Calculated properties

Within CAM-B3LYP, rhombohedral AgIn₂F₇ (silver indium fluoride) (R3̄m, no. 166) is found to have a calculated band gap of 5.82 eV.
Within vdW-DF-cx, Ti3Co5 (P4/mmm) is found to have a calculated band gap of 0.00 eV.
Ca4SSe3 (Cmmm) was studied in LDA, where its calculated band gap equals 1.76 eV.
Within ωB97X, trigonal ZrSnPtS₆ (zirconium tin platinum sulfide) (P3m1, no. 156) is found to have a calculated band gap of 5.82 eV.
Within WC, orthorhombic intermetallic La₃Ni₂Sn₇ (Cmmm, no. 65) is found to have a calculated band gap of 0.00 eV.
trigonal intermetallic Cu₇Ag₂ (P3̄1m, no. 162) was studied in rSCAN, where its calculated band gap equals 0.00 eV.
Within HSE06@PBE, scheelite-type CaMoO₄ (I4₁/a, no. 88) (+2% isotropic strain within the (001) plane) is found to have a calculated band gap of 5.23 eV. Experiment gives unstrained CaMoO4 (tetragonal scheelite, I41/a) a band gap of 3.79 eV (powder, UV-vis diffuse reflectance).
Within PBEsol, Cr (Im-3m) is found to have a calculated band gap of 0.00 eV. In the lab, it shows a band gap of 0 eV (bcc, a metal, no gap).
monoclinic Si₂H₂Cl₄ (P2₁/c, no. 14) (+1.5% uniaxial deformation along [001], cell otherwise fixed) was studied in MS-PBEl, where its calculated band gap equals 5.20 eV.
trigonal LaNiO₆Br (P312, no. 149) was studied in HISS (remark: not the ground state), where its calculated band gap equals 4.27 eV.
Within HSE06, Rb3KIn4As4H4 (R3m) is found to have a calculated band gap of 1.51 eV.
orthorhombic Pd₄InSn₂Sb (palladium indium tin antimonide) (Pmm2, no. 25) was studied in PBEsol, where its calculated band gap equals 0.00 eV.
trigonal intermetallic AuAg₂SnBi (P3m1, no. 156) (in the AuIn₂SnBi lattice) was studied in HSE06, where its calculated band gap equals 0.00 eV.
Within HSE06, monoclinic In₃Al₂GaN₅As (Cm, no. 8) is found to have a calculated band gap of 0.00 eV.
trigonal In₅GaAs₆ (indium gallium arsenide) (P3m1, no. 156) was studied in HSE06+D3(BJ), where its calculated band gap equals 0.34 eV.
Within HISS, monoclinic C₄H₆ (C2/m, no. 12) (-1.5% isotropic strain within the (001) plane) is found to have a calculated band gap of 6.62 eV.
trigonal AuAgCl₆ (gold silver chloride) (P312, no. 149) ((0001)-plane biaxial strain: +2.25%, cell clamped out of plane) was studied in PBEsol (remark: doubtful: the gap is so narrow that the bands may be crossed or inverted), where its calculated band gap equals 0.09 eV.
Within HSE06, rhombohedral Ga₆AsSb₅ (R3, no. 146) is found to have a calculated band gap of 0.48 eV.
La2TaNbO8 (P-1) (on the lattice of Lu2TaNbO8) was studied in B3PW91, where its calculated band gap equals 5.56 eV.
Within TASK, rhombohedral In₃Te₂ (indium telluride) (R3̄m, no. 166) (external pressure of 1 GPa) is found to have a calculated band gap of 0.00 eV.
Within BLYP, orthorhombic TaOsP (tantalum osmium phosphide) (Pnma, no. 62) is found to have a calculated band gap of 0.00 eV.
Within HSE12s+SOC, monoclinic Nb₂SnSe₆ (niobium tin selenide) (C2/m, no. 12) is found to have a calculated band gap of 0.00 eV.
triclinic C₁₀H₄Cl₂N₂S (P1̄, no. 2) (external pressure of 6 GPa) was studied in HSE06+D3, where its calculated band gap equals 1.78 eV.
tetragonal LaCuOS (P4/nmm, no. 129) (in the LaCuOSe lattice) was studied in PBEsol+U, where its calculated band gap equals 2.10 eV. Measurements on unstrained LaCuOS (P4/nmm) find a band gap of 3.1 eV (298 K).
Within DD-RSH-CAM, CsRb2Ag3As2 (R-3m) is found to have a calculated band gap of 2.28 eV.
MgPd2Ag (F-43m) was studied in PBEsol, where its calculated band gap equals 0.00 eV.
Within HSE06, tetragonal CaNiO₂ (calcium nickel oxide) (P4/mmm, no. 123) (external pressure of 12 GPa) (remark: doubtful) is found to have a calculated band gap of 1.55 eV.
Within HSE06, rhombohedral SrSnF₆ (strontium tin fluoride) (R3̄, no. 148) is found to have a calculated band gap of 7.97 eV.
In2AsP (P4/nmm) was studied in HSE06, where its calculated band gap equals 0.00 eV.
wurtzite InAs (P63mc) (+3% uniaxial strain along [0001], other dimensions held) was studied in rMS-RPBEl, where its calculated band gap equals 0.00 eV. Experimentally, InAs (wurtzite, P63mc) has a band gap of 0.48 eV (nanostructure, 10 K, polarized photocurrent spectroscopy).
Within MN15, triclinic C₁₂H₁₄Cl₄N₄O₂Pt (P1̄, no. 2) is found to have a calculated band gap of 4.71 eV.
BaGaCuS3 (Cmcm) (on the lattice of BaScCuS3) was studied in HSE06, where its calculated band gap equals 0.56 eV.